First-principles data

When unstrained HgSe (F-43m) is measured, the volume is 27.98 Å³/atom (diffraction). At the DFT-PBEsol level, zinc-blende HgSe in F-43m (-1% uniaxial strain along [111]) shows a volume of 28.9 Å³ per atom.